Relaxed structures from a DFT study of Fe on Si's site in GeSi (F-43m)

They can include metastable forms and reference structures, such as a clean host or a free molecule. Learned potentials proposed many of the starting structures, and made any amorphous part.

A periodic cell (FeGe64Si63, charge -2, atomic moments summing to 3.3 μB), relaxed in r2SCAN:
128
Lattice="-11.0936 0 11.0936 0 11.0936 11.0936 -11.0936 11.0936 0" pbc="T T T"
Ge -5.538 2.772 2.775
Ge -8.319 5.554 2.774
Ge -11.095 8.34 2.767
Ge -13.848 11.093 2.774
Si -9.683 9.723 4.142
Si -4.154 4.164 4.164
Si -6.928 6.943 4.161
Si -12.479 12.514 4.155
Ge -8.318 2.774 5.55
Ge -5.55 5.546 5.546
Ge -13.865 8.318 5.548
Ge -8.334 8.326 5.542
Ge -11.095 11.099 5.528
Ge -16.637 11.087 5.551
Ge -13.873 13.854 5.551
Si -6.93 4.161 6.941
Si -9.701 6.934 6.931
Si -4.16 6.932 6.935
Si -12.472 9.711 6.928
Si -6.93 9.704 6.927
Si -15.254 12.484 6.934
Si -9.71 12.479 6.928
Si -12.483 15.256 6.924
Ge -11.091 2.762 8.343
Ge -13.864 5.541 8.323
Ge -8.335 5.546 8.321
Ge -11.096 8.315 8.321
Ge -5.55 8.32 8.323
Ge -19.413 11.1 8.342
Ge -13.871 11.088 8.318
Ge -8.32 11.092 8.316
Ge -16.634 13.855 8.318
Ge -11.098 13.868 8.317
Ge -5.546 13.868 8.32
Ge -13.862 16.639 8.322
Si -9.677 4.142 9.721
Si -12.47 6.919 9.717
Si -6.931 6.925 9.706
Si -15.261 9.71 9.714
Si -9.704 9.703 9.707
Si -4.154 9.702 9.704
Si -18.027 12.514 9.714
Si -12.485 12.479 9.706
Si -6.932 12.476 9.707
Si -15.261 15.26 9.703
Si -9.708 15.253 9.706
Si -12.484 18.038 9.707
Ge -13.847 2.768 11.097
Ge -16.638 5.547 11.09
Ge -11.092 5.517 11.102
Ge -19.414 8.341 11.101
Ge -13.868 8.315 11.089
Ge -8.32 8.312 11.095
Ge -22.167 11.12 11.12
Ge -16.66 11.093 11.095
Ge -11.098 11.088 11.094
Ge -5.54 11.092 11.094
Ge -19.428 13.84 11.112
Ge -13.876 13.868 11.09
Ge -8.317 13.868 11.095
Ge -16.635 16.646 11.108
Ge -11.098 16.643 11.091
Ge -13.873 19.412 11.109
Si -18.028 15.24 12.443
Si -12.475 20.809 12.446
Si -12.477 4.147 12.518
Si -15.254 6.933 12.483
Si -9.707 6.918 12.481
Si -18.034 9.718 12.516
Si -12.485 9.701 12.484
Si -6.929 9.702 12.478
Fe -20.805 12.493 12.476
Si -15.265 12.48 12.477
Si -9.707 12.477 12.48
Si -4.149 12.477 12.482
Si -12.485 15.253 12.477
Si -6.929 15.255 12.485
Si -15.253 18.027 12.48
Si -9.709 18.034 12.478
Ge -19.442 11.123 13.836
Ge -22.172 13.839 13.849
Ge -13.873 5.551 13.854
Ge -16.635 8.319 13.853
Ge -11.093 8.312 13.867
Ge -13.877 11.092 13.866
Ge -8.317 11.091 13.868
Ge -16.66 13.862 13.865
Ge -11.095 13.868 13.867
Ge -19.414 16.612 13.859
Ge -13.869 16.64 13.872
Ge -16.64 19.408 13.874
Si -18.032 12.441 15.243
Si -20.828 15.234 15.238
Si -15.261 15.243 15.247
Si -18.036 18.012 15.246
Si -12.472 18.033 15.246
Si -15.246 20.803 15.248
Si -12.482 6.923 15.255
Si -15.26 9.701 15.258
Si -9.708 9.703 15.255
Si -12.484 12.476 15.251
Si -6.928 12.479 15.256
Si -9.704 15.255 15.254
Ge -13.864 8.318 16.638
Ge -16.636 11.104 16.644
Ge -11.096 11.093 16.643
Ge -19.416 13.856 16.619
Ge -13.867 13.869 16.642
Ge -22.171 16.637 16.637
Ge -16.642 16.634 16.641
Ge -11.097 16.64 16.642
Ge -19.41 19.409 16.642
Si -12.483 9.704 18.033
Si -15.254 12.476 18.026
Si -9.705 12.478 18.033
Si -18.036 15.241 18.019
Si -12.47 15.241 18.037
Si -20.807 18.027 18.029
Si -15.253 18.022 18.028
Si -18.036 20.806 18.036
Ge -13.874 11.104 19.408
Ge -19.41 16.641 19.412
Ge -22.173 19.419 19.419
Ge -16.642 19.412 19.415
Si -12.479 12.441 20.809
Si -15.245 15.243 20.809
Si -18.035 18.033 20.81
Si -20.826 20.817 20.819

A periodic cell (FeGe64Si63, atomic moments summing to 3.4 μB), relaxed in r2SCAN:
128
Lattice="-11.0936 0 11.0936 0 11.0936 11.0936 -11.0936 11.0936 0" pbc="T T T"
Ge -2.76 0.013 2.774
Ge -5.542 2.773 2.774
Ge -2.777 5.553 2.778
Ge -11.091 8.323 2.772
Si -4.162 4.164 4.166
Si -6.937 6.936 4.157
Si -9.705 9.717 4.153
Si -12.481 12.507 4.164
Ge -2.775 2.775 5.55
Ge -11.093 5.547 5.545
Ge -5.551 5.55 5.549
Ge -13.866 8.323 5.545
Ge -8.32 8.319 5.549
Ge -16.633 11.097 5.549
Ge -11.094 11.105 5.537
Ge -8.321 2.772 5.551
Ge -0.004 5.55 5.55
Ge -2.776 8.327 5.551
Ge -5.544 11.094 5.551
Si -6.934 4.159 6.939
Si -9.713 6.931 6.937
Si -4.162 6.935 6.936
Si -12.479 9.714 6.928
Si -6.936 9.709 6.933
Si -15.25 12.489 6.932
Si -9.704 12.481 6.931
Si -12.485 15.257 6.937
Ge -11.094 2.774 8.322
Ge -13.865 5.548 8.321
Ge -8.318 5.545 8.326
Ge -2.774 5.551 8.326
Ge -16.64 8.322 8.32
Ge -11.095 8.326 8.319
Ge -5.546 8.323 8.32
Ge -19.411 11.093 8.321
Ge -13.867 11.098 8.316
Ge -8.32 11.095 8.321
Ge -2.776 11.092 8.32
Ge -16.633 13.863 8.315
Ge -11.093 13.867 8.317
Ge -8.321 16.641 8.319
Ge -11.089 19.404 8.312
Si -9.712 4.155 9.72
Si -12.479 6.936 9.708
Si -6.933 6.936 9.71
Si -15.251 9.71 9.704
Si -9.708 9.71 9.707
Si -4.159 9.708 9.712
Si -18.02 12.484 9.702
Si -12.482 12.484 9.705
Si -6.934 12.484 9.707
Si -15.259 15.253 9.708
Si -9.708 15.253 9.706
Si -12.474 18.029 9.713
Ge -13.856 2.78 11.101
Ge -16.638 5.547 11.094
Ge -11.097 5.548 11.102
Ge -5.55 5.546 11.094
Ge -19.41 8.32 11.089
Ge -13.868 8.322 11.093
Ge -8.319 8.325 11.093
Ge -16.639 11.093 11.092
Ge -11.096 11.098 11.093
Ge -5.548 11.097 11.094
Ge -19.401 13.852 11.082
Ge -13.871 13.867 11.095
Ge -8.32 13.869 11.095
Ge -11.09 16.639 11.099
Ge -13.867 19.413 11.095
Si -12.483 4.17 12.502
Si -15.249 6.931 12.481
Si -9.706 6.94 12.481
Si -18.017 9.698 12.483
Si -12.481 9.709 12.481
Si -6.933 9.71 12.481
Fe -20.809 12.478 12.493
Si -15.257 12.479 12.483
Si -9.706 12.481 12.481
Si -4.156 12.481 12.477
Si -18.038 15.248 12.484
Si -12.482 15.253 12.48
Si -6.93 15.254 12.482
Si -15.255 18.027 12.487
Si -9.703 18.032 12.48
Si -12.471 20.811 12.479
Ge -11.089 2.78 13.863
Ge -8.327 5.545 13.869
Ge -16.631 8.31 13.864
Ge -11.097 8.322 13.87
Ge -5.545 8.325 13.869
Ge -19.39 11.08 13.855
Ge -13.866 11.095 13.869
Ge -8.317 11.097 13.87
Ge -16.642 13.868 13.868
Ge -11.092 13.869 13.866
Ge -13.865 16.642 13.867
Ge -8.322 16.638 13.865
Si -12.485 6.939 15.26
Si -15.257 9.709 15.252
Si -9.706 9.708 15.254
Si -18.031 12.482 15.252
Si -12.48 12.484 15.253
Si -6.929 12.483 15.258
Si -20.82 15.262 15.257
Si -15.253 15.256 15.253
Si -9.704 15.252 15.255
Si -18.028 18.027 15.252
Si -12.479 18.03 15.253
Si -15.246 20.809 15.251
Ge -8.319 8.321 16.641
Ge -11.094 11.096 16.638
Ge -19.42 13.873 16.632
Ge -13.866 13.872 16.641
Ge -16.64 16.642 16.64
Si -12.476 9.71 18.032
Si -15.252 12.49 18.028
Si -9.708 12.478 18.031
Si -18.029 15.255 18.024
Si -12.479 15.257 18.028
Si -20.801 18.024 18.023
Si -15.253 18.029 18.027
Si -18.025 20.804 18.025
Ge -16.64 13.872 19.415
Si -12.477 12.482 20.806
Si -15.249 15.254 20.804
Si -18.025 18.025 20.799
Si -20.803 20.793 20.793
Ge -22.173 22.176 22.167

A periodic cell (FeGe64Si63, charge -1, atomic moments summing to 2.7 μB), relaxed in r2SCAN:
128
Lattice="-11.0936 0 11.0936 0 11.0936 11.0936 -11.0936 11.0936 0" pbc="T T T"
Ge -5.544 2.772 2.772
Ge 0 2.756 2.755
Ge -8.319 5.549 2.774
Ge -2.783 5.552 2.773
Ge -11.092 8.332 2.765
Ge -13.851 11.099 2.775
Si -9.696 9.735 4.129
Si -4.166 4.165 4.167
Si -6.935 6.941 4.161
Si -12.492 12.519 4.163
Ge -11.096 5.546 5.548
Ge -13.863 8.32 5.544
Ge -8.331 8.329 5.54
Ge -11.096 11.107 5.523
Ge -8.322 2.77 5.551
Ge -2.787 2.772 5.558
Ge -5.556 5.548 5.553
Ge -2.77 8.32 5.55
Si -6.936 4.156 6.944
Si -9.706 6.928 6.936
Si -4.161 6.934 6.937
Si -12.469 9.712 6.922
Si -6.934 9.706 6.928
Si -15.254 12.479 6.936
Si -9.705 12.479 6.923
Si -12.482 15.255 6.932
Ge -11.097 2.766 8.334
Ge -13.864 5.545 8.322
Ge -8.33 5.532 8.338
Ge -16.638 8.317 8.32
Ge -11.093 8.319 8.318
Ge -5.553 8.317 8.321
Ge -19.41 11.09 8.329
Ge -13.861 11.09 8.315
Ge -8.321 11.094 8.315
Ge -2.778 11.097 8.324
Ge -16.63 13.859 8.317
Ge -11.091 13.864 8.316
Ge -13.863 16.642 8.324
Si -9.701 4.125 9.741
Si -12.47 6.924 9.712
Si -6.936 6.926 9.711
Si -15.249 9.706 9.706
Si -9.704 9.705 9.704
Si -4.162 9.704 9.706
Si -18.016 12.489 9.703
Si -12.479 12.479 9.706
Si -6.931 12.478 9.704
Si -15.255 15.255 9.708
Si -9.707 15.252 9.705
Si -12.48 18.036 9.709
Ge -13.852 2.774 11.099
Ge -16.637 5.545 11.09
Ge -11.097 5.528 11.107
Ge -19.41 8.325 11.094
Ge -13.864 8.315 11.092
Ge -8.322 8.317 11.096
Ge -2.778 8.322 11.1
Ge -22.152 11.113 11.106
Ge -16.639 11.087 11.09
Ge -11.094 11.09 11.093
Ge -5.544 11.094 11.094
Ge -19.413 13.802 11.115
Ge -13.868 13.865 11.095
Ge -8.318 13.865 11.093
Ge -16.643 16.636 11.101
Ge -11.094 16.642 11.092
Si -12.49 4.161 12.516
Si -15.251 6.929 12.481
Si -9.707 6.926 12.482
Si -18.013 9.697 12.492
Si -12.482 9.704 12.482
Si -6.932 9.705 12.479
Fe -20.817 12.482 12.508
Si -15.257 12.477 12.481
Si -9.706 12.478 12.48
Si -4.152 12.479 12.479
Si -18.036 15.234 12.468
Si -12.479 15.253 12.48
Si -6.931 15.254 12.481
Si -15.253 18.024 12.482
Si -9.705 18.029 12.478
Si -12.469 20.815 12.463
Ge -19.397 11.106 13.818
Ge -16.627 8.31 13.861
Ge -11.093 8.317 13.868
Ge -13.869 11.091 13.87
Ge -8.319 11.091 13.868
Ge -16.644 13.865 13.869
Ge -11.093 13.865 13.87
Ge -19.419 16.621 13.865
Ge -13.866 16.641 13.87
Ge -16.639 19.412 13.868
Si -18.027 12.462 15.244
Si -20.831 15.243 15.243
Si -18.033 18.019 15.247
Si -12.472 18.031 15.248
Si -15.246 20.803 15.247
Si -12.482 6.93 15.256
Si -15.255 9.702 15.257
Si -9.708 9.705 15.256
Si -12.481 12.477 15.258
Si -6.932 12.48 15.255
Si -15.253 15.25 15.252
Si -9.705 15.254 15.256
Ge -16.637 11.095 16.643
Ge -11.094 11.092 16.646
Ge -19.418 13.863 16.618
Ge -13.867 13.867 16.645
Ge -22.18 16.64 16.64
Ge -16.642 16.638 16.637
Ge -19.412 19.41 16.64
Ge -16.638 22.183 16.64
Si -12.481 9.707 18.037
Si -15.252 12.477 18.027
Si -9.707 12.477 18.037
Si -18.032 15.244 18.017
Si -12.475 15.249 18.033
Si -20.801 18.025 18.028
Si -15.252 18.024 18.024
Si -18.028 20.799 18.029
Ge -16.638 13.867 19.41
Ge -19.41 16.637 19.409
Ge -22.176 19.413 19.414
Si -12.475 12.46 20.813
Si -15.247 15.247 20.804
Si -18.03 18.025 20.802
Si -20.81 20.807 20.811

A periodic cell (FeGe27Si26, charge -4), relaxed in HSE06 with forces of up to 0.14 eV/Å left:
54
Lattice="-8.3202 0 8.3202 0 8.3202 8.3202 -8.3202 8.3202 0" pbc="T T T"
Ge -5.573 5.59 0.019
Ge -2.765 5.511 2.769
Ge -8.318 5.593 2.768
Si -9.667 9.721 4.115
Si -4.164 4.168 4.17
Si -6.87 6.959 4.166
Ge -8.322 8.299 5.545
Ge -8.321 13.823 5.545
Ge -8.337 2.785 5.559
Ge -5.562 5.505 5.569
Ge -2.784 8.304 5.551
Ge -11.102 11.052 5.555
Si -4.166 6.933 6.935
Si -6.932 9.717 6.934
Si -9.72 12.488 6.937
Si -6.903 4.115 6.998
Si -9.701 6.938 6.957
Si -12.54 9.72 6.991
Ge -8.38 0.139 8.261
Ge -11.098 2.788 8.319
Ge -8.326 5.503 8.328
Ge -11.112 8.301 8.342
Ge -5.549 8.292 8.319
Ge -8.33 11.073 8.327
Ge -11.113 13.831 8.339
Ge -14.045 10.926 8.496
Si -9.696 15.295 9.639
Si -6.944 6.929 9.713
Fe -15.252 9.411 9.723
Si -9.719 9.721 9.726
Si -4.166 9.719 9.698
Si -12.551 12.442 9.679
Si -6.948 12.497 9.713
Si -9.655 4.118 9.751
Si -12.503 6.963 9.788
Ge -16.483 10.926 10.928
Ge -8.339 8.29 11.107
Ge -11.111 11.105 11.106
Ge -5.557 11.077 11.096
Ge -13.877 13.827 11.1
Ge -11.095 16.621 11.087
Ge -13.809 8.422 11.183
Si -15.301 12.439 12.427
Si -9.717 6.932 12.495
Si -12.435 9.734 12.549
Si -6.958 9.717 12.49
Si -9.692 12.517 12.461
Si -12.504 15.261 12.473
Ge -13.872 11.107 13.867
Ge -11.102 13.867 13.872
Ge -13.887 16.621 13.881
Si -9.775 9.73 15.199
Si -12.516 12.521 15.282
Si -15.337 15.288 15.269

A periodic cell (FeGe27Si26, charge -3, net moment 1 μB), relaxed in HSE06 with forces of up to 0.11 eV/Å left:
54
Lattice="-8.3202 0 8.3202 0 8.3202 8.3202 -8.3202 8.3202 0" pbc="T T T"
Ge -2.78 5.539 2.769
Ge -8.329 5.556 2.78
Ge -11.071 8.319 2.757
Si -9.646 9.733 4.104
Si -4.154 4.156 4.168
Si -6.887 6.938 4.155
Ge -5.551 5.538 5.543
Ge -8.307 8.314 5.531
Ge -11.095 11.047 5.549
Ge -8.338 2.766 5.583
Ge -13.887 8.317 5.568
Ge -8.317 13.853 5.554
Si -6.92 4.183 6.94
Si -4.15 6.941 6.925
Si -9.71 6.962 6.936
Si -6.922 9.729 6.92
Si -9.717 12.478 6.928
Si -12.543 9.732 6.995
Ge -11.057 2.767 8.307
Ge -13.863 5.554 8.317
Ge -8.329 5.553 8.315
Ge -16.614 8.333 8.338
Ge -11.115 8.318 8.339
Ge -5.539 8.314 8.312
Ge -8.321 11.079 8.323
Ge -11.091 13.855 8.329
Ge -5.64 2.815 8.414
Si -9.696 4.179 9.727
Si -6.936 6.957 9.708
Fe -15.258 9.696 9.706
Si -9.724 9.732 9.723
Si -4.145 9.729 9.692
Si -12.491 12.505 9.7
Si -6.939 12.497 9.707
Si -9.699 15.26 9.658
Si -12.493 6.942 9.758
Ge -8.22 2.816 11.014
Ge -13.895 8.339 11.077
Ge -8.334 8.313 11.104
Ge -11.129 11.089 11.114
Ge -5.551 11.079 11.089
Ge -13.857 13.882 11.106
Si -9.717 6.94 12.495
Si -12.493 9.662 12.475
Si -6.951 9.728 12.495
Si -15.261 12.509 12.48
Si -9.705 12.479 12.482
Si -12.478 15.292 12.483
Ge -13.849 11.09 13.84
Ge -11.096 8.332 13.868
Ge -11.095 13.866 13.867
Si -9.696 9.656 15.265
Si -12.478 12.481 15.26
Si -15.302 15.254 15.26

A periodic cell (FeGe27Si26, charge -3, net moment 3 μB), relaxed in HSE06 with forces of up to 0.10 eV/Å left:
54
Lattice="-8.3202 0 8.3202 0 8.3202 8.3202 -8.3202 8.3202 0" pbc="T T T"
Ge -8.293 8.318 0.028
Ge -0.002 2.777 2.779
Ge -8.326 5.558 2.781
Ge -11.082 8.313 2.774
Si -4.161 4.181 4.162
Si -6.898 6.954 4.15
Si -9.703 9.744 4.156
Ge -5.569 5.553 5.538
Ge -8.319 8.315 5.537
Ge -11.095 11.079 5.549
Ge -8.322 2.769 5.584
Ge -13.872 8.316 5.561
Si -6.891 4.17 6.941
Si -9.698 6.934 6.946
Si -4.148 6.942 6.92
Si -12.487 9.743 6.941
Si -6.926 9.723 6.923
Si -9.709 12.501 6.935
Ge -11.061 2.771 8.321
Ge -5.545 2.777 8.321
Ge -8.311 5.523 8.333
Ge -13.864 5.556 8.319
Ge -11.106 8.315 8.325
Ge -5.54 8.317 8.316
Ge -8.321 11.086 8.321
Ge -11.088 13.87 8.342
Si -12.494 6.953 9.745
Si -6.934 6.951 9.71
Si -9.721 9.725 9.717
Si -4.146 9.723 9.701
Fe -15.26 9.752 9.704
Si -12.486 12.492 9.67
Si -6.937 12.499 9.709
Si -9.699 15.27 9.672
Si -9.702 4.17 9.753
Ge -11.105 5.553 11.074
Ge -13.899 8.328 11.066
Ge -8.329 8.317 11.103
Ge -11.125 11.092 11.101
Ge -5.548 11.087 11.094
Ge -13.875 13.845 11.088
Si -9.723 6.941 12.496
Si -12.505 9.669 12.46
Si -6.943 9.724 12.494
Si -15.293 12.492 12.477
Si -9.701 12.475 12.481
Si -12.489 15.257 12.476
Ge -13.864 11.092 13.839
Ge -11.096 8.348 13.867
Ge -16.621 13.87 13.877
Ge -11.092 13.855 13.869
Si -9.686 9.665 15.278
Si -12.482 12.477 15.261
Si -15.289 15.27 15.264

A periodic cell (FeGe27Si26, charge -4, net moment 4 μB), relaxed in HSE06 with forces of up to 0.18 eV/Å left:
54
Lattice="-8.3202 0 8.3202 0 8.3202 8.3202 -8.3202 8.3202 0" pbc="T T T"
Ge -8.325 5.561 2.777
Ge -11.072 8.316 2.772
Si -6.885 6.956 4.146
Si -9.693 9.764 4.146
Si -4.156 4.187 4.161
Ge -5.575 5.55 5.542
Ge -8.32 8.317 5.527
Ge -11.09 11.081 5.546
Ge -8.318 2.765 5.586
Ge -13.864 8.316 5.566
Si -9.693 6.935 6.944
Si -4.145 6.943 6.916
Si -6.923 9.724 6.918
Si -12.491 9.765 6.944
Si -9.706 12.507 6.931
Si -6.875 4.151 6.956
Ge -11.051 2.766 8.318
Ge -8.309 5.513 8.327
Ge -13.859 5.561 8.313
Ge -11.109 8.318 8.318
Ge -5.538 8.31 8.312
Ge -8.32 11.083 8.318
Ge -11.09 13.868 8.346
Ge -16.601 8.341 8.355
Ge -13.905 11.051 8.366
Si -6.929 6.942 9.708
Fe -15.253 9.703 9.705
Si -9.718 9.724 9.716
Si -4.145 9.722 9.697
Si -12.497 12.478 9.655
Si -6.934 12.5 9.703
Si -9.694 15.274 9.655
Si -9.681 4.153 9.761
Si -12.491 6.956 9.753
Ge -11.094 5.55 11.063
Ge -13.906 8.346 11.053
Ge -8.324 8.31 11.1
Ge -16.591 11.052 11.053
Ge -11.129 11.089 11.098
Ge -5.544 11.087 11.091
Ge -13.867 13.835 11.09
Si -9.718 6.943 12.494
Si -12.502 9.659 12.456
Si -6.939 9.722 12.492
Si -15.302 12.477 12.46
Si -9.694 12.47 12.475
Si -12.485 15.259 12.472
Ge -13.859 11.089 13.828
Ge -11.092 8.351 13.865
Ge -11.089 13.849 13.867
Ge -16.61 13.867 13.869
Si -9.68 9.656 15.276
Si -12.482 12.471 15.261
Si -15.301 15.275 15.264

A periodic cell (FeGe27Si26, charge -2), relaxed in HSE06:
54
Lattice="-8.3202 0 8.3202 0 8.3202 8.3202 -8.3202 8.3202 0" pbc="T T T"
Ge -5.547 2.79 2.769
Ge -8.303 5.624 2.759
Ge -11.087 8.318 2.769
Si -9.662 9.723 4.115
Si -4.146 4.17 4.171
Si -6.868 6.973 4.171
Ge -8.327 2.795 5.541
Ge -11.091 5.554 5.545
Ge -13.867 8.318 5.548
Ge -8.315 8.316 5.542
Ge -11.09 11.061 5.547
Ge -5.564 5.522 5.566
Si -9.695 6.939 6.943
Si -4.153 6.927 6.926
Si -6.928 9.722 6.93
Si -9.715 12.493 6.921
Si -6.898 4.111 6.979
Si -12.521 9.723 6.975
Ge -8.358 0.161 8.269
Ge -11.098 2.796 8.309
Ge -8.321 5.517 8.315
Ge -13.881 5.623 8.333
Ge -11.096 8.317 8.324
Ge -5.544 8.315 8.316
Ge -8.316 11.108 8.321
Ge -11.101 13.853 8.341
Ge -14.021 10.942 8.469
Si -9.697 15.313 9.645
Si -9.659 4.111 9.737
Si -6.932 6.924 9.705
Fe -15.235 9.453 9.72
Si -9.707 9.722 9.71
Si -4.158 9.722 9.701
Si -12.526 12.435 9.673
Si -6.933 12.522 9.705
Si -12.472 6.975 9.768
Ge -16.488 10.942 10.934
Ge -11.074 5.523 11.071
Ge -8.32 8.314 11.094
Ge -11.089 11.116 11.1
Ge -13.862 13.84 11.096
Ge -13.802 8.423 11.165
Si -15.286 12.435 12.431
Si -9.712 6.926 12.483
Si -12.429 9.726 12.529
Si -6.936 9.722 12.479
Si -9.681 12.526 12.454
Si -12.487 15.261 12.469
Ge -11.094 8.322 13.864
Ge -13.858 11.116 13.867
Ge -16.617 13.851 13.852
Si -9.76 9.728 15.198
Si -12.505 12.527 15.274
Si -15.312 15.31 15.253

A periodic cell (FeGe27Si26, charge -2, net moment 2 μB), relaxed in HSE06 with forces of up to 0.13 eV/Å left:
54
Lattice="-8.3202 0 8.3202 0 8.3202 8.3202 -8.3202 8.3202 0" pbc="T T T"
Ge -8.325 5.557 2.779
Ge -11.061 8.312 2.765
Si -9.647 9.736 4.104
Si -4.15 4.159 4.165
Si -6.889 6.933 4.15
Ge -5.551 5.543 5.54
Ge -8.31 8.311 5.52
Ge -11.092 11.057 5.545
Ge -8.314 13.86 5.549
Ge -8.325 2.766 5.578
Ge -13.872 8.311 5.573
Si -6.914 4.177 6.937
Si -4.15 6.934 6.922
Si -9.708 6.955 6.929
Si -6.93 9.714 6.916
Si -9.714 12.477 6.925
Si -12.535 9.736 6.988
Ge -11.055 2.766 8.312
Ge -13.857 5.557 8.313
Ge -8.327 5.552 8.31
Ge -16.597 8.337 8.349
Ge -11.119 8.312 8.327
Ge -5.539 8.323 8.315
Ge -8.317 11.09 8.319
Ge -11.089 13.861 8.326
Ge -5.643 2.804 8.411
Si -9.693 4.173 9.726
Si -6.931 6.941 9.706
Fe -15.254 9.693 9.704
Si -9.722 9.715 9.706
Si -4.139 9.715 9.704
Si -12.488 12.494 9.692
Si -6.931 12.495 9.706
Si -9.694 15.255 9.662
Si -12.491 6.937 9.75
Ge -8.215 2.804 11.004
Ge -11.096 5.543 11.084
Ge -13.905 8.341 11.062
Ge -8.323 8.324 11.097
Ge -11.122 11.086 11.102
Ge -5.545 11.089 11.091
Ge -13.852 13.877 11.104
Si -9.714 6.934 12.487
Si -12.497 9.651 12.464
Si -6.932 9.714 12.496
Si -15.263 12.499 12.475
Si -9.702 12.467 12.478
Si -12.47 15.276 12.485
Ge -13.855 11.088 13.838
Ge -11.092 8.34 13.865
Ge -11.09 13.859 13.868
Si -9.685 9.648 15.269
Si -12.477 12.466 15.258
Si -15.293 15.25 15.258

A periodic cell (FeGe27Si26, charge -2, net moment 4 μB), relaxed in HSE06 with forces of up to 0.14 eV/Å left:
54
Lattice="-8.3202 0 8.3202 0 8.3202 8.3202 -8.3202 8.3202 0" pbc="T T T"
Ge -5.543 2.771 2.773
Ge -8.324 5.558 2.78
Ge -11.077 8.31 2.78
Ge -8.33 11.094 2.788
Si -6.896 6.951 4.144
Si -4.154 4.175 4.162
Si -9.701 9.741 4.155
Ge -5.566 5.558 5.535
Ge -8.322 8.311 5.53
Ge -11.092 11.074 5.545
Ge -8.316 2.766 5.579
Ge -13.858 8.312 5.561
Si -6.884 4.161 6.935
Si -9.688 6.923 6.946
Si -4.147 6.939 6.919
Si -12.481 9.741 6.936
Si -6.932 9.712 6.919
Si -9.71 12.494 6.928
Ge -11.058 2.767 8.32
Ge -8.306 5.512 8.332
Ge -13.856 5.558 8.313
Ge -11.106 8.309 8.313
Ge -5.539 8.322 8.315
Ge -13.849 11.094 8.307
Ge -8.319 11.093 8.318
Ge -11.083 13.878 8.339
Ge -16.604 8.319 8.353
Si -6.931 6.939 9.706
Si -12.493 6.952 9.741
Si -9.719 9.713 9.704
Si -4.142 9.712 9.707
Fe -15.257 9.77 9.7
Si -12.477 12.481 9.662
Si -6.931 12.497 9.706
Si -9.693 15.268 9.674
Si -9.703 4.161 9.754
Ge -11.102 5.559 11.071
Ge -13.902 8.331 11.056
Ge -8.323 8.323 11.098
Ge -11.119 11.088 11.095
Ge -13.874 13.835 11.082
Si -9.716 6.938 12.491
Si -12.504 9.66 12.453
Si -6.93 9.712 12.494
Si -15.293 12.482 12.478
Si -9.699 12.465 12.479
Si -12.491 15.243 12.469
Ge -13.864 11.088 13.838
Ge -11.092 8.354 13.864
Ge -16.618 13.876 13.875
Ge -11.089 13.856 13.868
Si -9.678 9.657 15.279
Si -12.479 12.465 15.257
Si -15.283 15.267 15.263

A periodic cell (FeGe27Si26), relaxed in HSE06:
54
Lattice="-8.3202 0 8.3202 0 8.3202 8.3202 -8.3202 8.3202 0" pbc="T T T"
Ge -8.318 5.544 2.782
Ge -8.316 11.081 2.771
Si -6.924 6.957 4.133
Si -4.164 4.167 4.152
Si -9.708 9.672 4.164
Ge -2.771 2.788 5.545
Ge -5.545 5.559 5.535
Ge -2.772 8.309 5.545
Ge -8.309 8.303 5.552
Si -6.937 4.16 6.926
Si -9.704 6.925 6.932
Si -4.163 6.939 6.935
Si -12.471 9.672 6.93
Si -6.929 9.712 6.928
Si -9.698 12.486 6.94
Ge -13.857 5.544 8.316
Ge -8.317 5.541 8.319
Ge -2.762 5.56 8.319
Ge -11.083 8.304 8.327
Ge -5.547 8.321 8.322
Ge -13.865 11.08 8.322
Ge -8.312 11.089 8.324
Ge -16.564 8.388 8.393
Si -9.711 4.16 9.695
Si -6.931 6.932 9.706
Si -12.503 6.957 9.707
Si -9.707 9.713 9.708
Si -4.156 9.713 9.704
Fe -15.261 9.818 9.696
Si -12.47 12.477 9.723
Si -6.931 12.492 9.705
Si -9.681 15.271 9.714
Ge -13.948 8.401 11.008
Ge -11.102 5.561 11.092
Ge -8.315 8.32 11.089
Ge -11.096 11.077 11.109
Ge -5.55 11.091 11.089
Ge -13.863 13.863 11.095
Ge -11.1 16.627 11.088
Si -9.701 6.939 12.476
Si -12.495 9.671 12.462
Si -6.933 9.712 12.482
Si -15.238 12.478 12.487
Si -9.702 12.472 12.482
Si -12.476 15.245 12.483
Ge -8.318 5.558 13.875
Ge -13.849 11.077 13.859
Ge -8.327 11.079 13.876
Ge -11.09 13.852 13.867
Ge -13.869 16.626 13.859
Si -9.691 9.674 15.266
Si -12.477 12.472 15.253
Si -15.248 15.27 15.275
Ge -11.084 11.079 16.628

A periodic cell (FeGe27Si26, net moment 4 μB), relaxed in HSE06:
54
Lattice="-8.3202 0 8.3202 0 8.3202 8.3202 -8.3202 8.3202 0" pbc="T T T"
Ge -8.314 5.547 2.776
Si -6.904 6.937 4.141
Si -9.681 9.666 4.14
Si -4.162 4.159 4.153
Ge -2.772 2.773 5.545
Ge -5.552 5.553 5.532
Ge -8.294 8.303 5.543
Si -6.947 4.179 6.915
Si -9.715 6.945 6.923
Si -4.154 6.929 6.926
Si -6.925 9.708 6.931
Si -9.701 12.476 6.938
Si -12.497 9.666 6.955
Ge -5.512 2.875 8.285
Ge -13.863 5.547 8.32
Ge -8.326 5.564 8.311
Ge -16.625 8.329 8.327
Ge -11.094 8.305 8.343
Ge -5.541 8.313 8.318
Ge -8.312 11.084 8.324
Ge -11.08 13.874 8.325
Si -9.719 4.177 9.688
Si -12.498 6.938 9.729
Si -6.93 6.933 9.707
Si -9.706 9.709 9.711
Si -4.156 9.709 9.702
Fe -15.259 9.773 9.699
Si -12.463 12.495 9.728
Si -6.931 12.484 9.706
Si -9.686 15.253 9.689
Ge -8.348 2.876 11.127
Ge -11.104 5.554 11.084
Ge -13.885 8.338 11.075
Ge -8.32 8.312 11.094
Ge -2.766 8.307 11.073
Ge -11.1 11.073 11.107
Ge -5.549 11.085 11.089
Ge -13.853 13.886 11.104
Si -9.71 6.929 12.483
Si -12.489 9.662 12.471
Si -6.935 9.707 12.481
Si -15.232 12.498 12.497
Si -9.7 12.47 12.477
Si -12.464 15.265 12.493
Ge -11.093 8.329 13.865
Ge -5.564 8.306 13.87
Ge -13.851 11.075 13.858
Ge -8.326 11.076 13.875
Ge -16.633 13.873 13.878
Ge -11.089 13.85 13.868
Si -9.697 9.665 15.257
Si -12.479 12.47 15.257
Si -15.271 15.252 15.268
Ge -11.081 11.074 16.629
